Computed values

We ran PBEsol on Pt2SiO4 in Fd-3m and found that its atomic volume is 11.3 Å³/atom.
We ran rVV10 on rhombohedral GeZrN2 in R-3m, No. 166 and found that its atomic volume is 13.4 Å³/atom.
When MgSn2GeO4 in Cm is calculated with rev-vdW-DF2, the atomic volume is 15.3 Å³/atom.
When wurtzite InSb (-0.8% biaxial strain in the (0001) plane) is calculated with PBE, the atomic volume is 36.1 Å³/atom. Experiment gives unstrained InSb (F-43m) a volume of 34.12 Å³/atom (diffraction).
We ran MACE-MPA-0 (machine-learned potential) on monoclinic Ta2NbAsO10 in Pm, No. 6 (at 5 GPa) and found that its atomic volume is 13.4 Å³/atom.
When hexagonal Th2AlAu3 in P-6m2, No. 187 is calculated with r2SCAN, the atomic volume is 22.8 Å³/atom.
When rhombohedral ordered InSe0.5S0.5 in R3m, No. 160 is calculated with PET-OMat-S+D3(BJ) (machine-learned potential), the atomic volume is 27.7 Å³/atom.
We ran PBE on monoclinic In2Ga5AlN8 in Cm, No. 8 (+1.5% biaxial strain in the (100) plane) and found that its atomic volume is 13.0 Å³/atom.
When monoclinic ordered W0.875Mo0.125 in C2/m, No. 12 (-0.8% uniaxial strain along [010]) is calculated with SevenNet-l3i5 (machine-learned potential), the atomic volume is 16.1 Å³/atom.
We ran rigid-ion Morse (force field) on orthorhombic ordered Ge0.25Si0.75O2 in Cmmm, No. 65 (-1.5% uniaxial strain along [010]) and found that its atomic volume is 8.5 Å³/atom.
When wurtzite GaP (-0.5% biaxial strain in the (0001) plane) is calculated with PBE+D4, the atomic volume is 19.9 Å³/atom. Measurements on unstrained GaP (F-43m) find a volume of 20.24 Å³/atom (diffraction).
We ran PBEsol+D3 on monoclinic AlCl3 in C2/m, No. 12 (+1% biaxial strain in the (001) plane) and found that its atomic volume is 21.7 Å³/atom. Measurements on unstrained AlCl3 (C2/m) find a volume of 22.09 Å³/atom (diffraction).
We ran MACE-MPA-0 (machine-learned potential) on orthorhombic ZrNiSi2 in Pmn21, No. 31 and found that its atomic volume is 14.3 Å³/atom.
We ran PET-OMAD-S (machine-learned potential) on tetragonal In5P2As2Sb in I-4m2, No. 119 and found that its atomic volume is 28.2 Å³/atom.
When HfTaNbN3 in P3m1 is calculated with PET-OMat-S (machine-learned potential), the atomic volume is 11.2 Å³/atom.
When rhombohedral W4Nb in R-3m, No. 166 is calculated with PET-OMAD-S (machine-learned potential), the atomic volume is 16.0 Å³/atom.
When trigonal Se in P3121, No. 152 (-0.75% biaxial strain in the (0001) plane) is calculated with PET-OMAD-S+D3(BJ) (machine-learned potential), the atomic volume is 22.2 Å³/atom. Experiment gives unstrained Se (P3121) a volume of 26.10 Å³/atom (diffraction).
When CaCdBiF in P4/nmm is calculated with PET-MAD-S 1.6 (machine-learned potential), the atomic volume is 22.7 Å³/atom.
When W4S7Se in P3m1 (+2.4% uniaxial strain along [1-100]) is calculated with GFN1-xTB (tight binding), the atomic volume is 17.5 Å³/atom.
When FeCoB2 in Pmn21 is calculated with PBE, the atomic volume is 7.9 Å³/atom.
When InGa2AlAs4 in Cm is calculated with PBEsol, the atomic volume is 24.1 Å³/atom.
When orthorhombic ordered Ta0.5Nb0.5Mo in Cmm2, No. 35 is calculated with PBEsol, the atomic volume is 16.4 Å³/atom.
We ran LDA on half-Heusler HfPtGe and found that its atomic volume is 18.6 Å³/atom.
When V2CN in R-3m is calculated with PET-OMat-S (machine-learned potential), the atomic volume is 8.9 Å³/atom.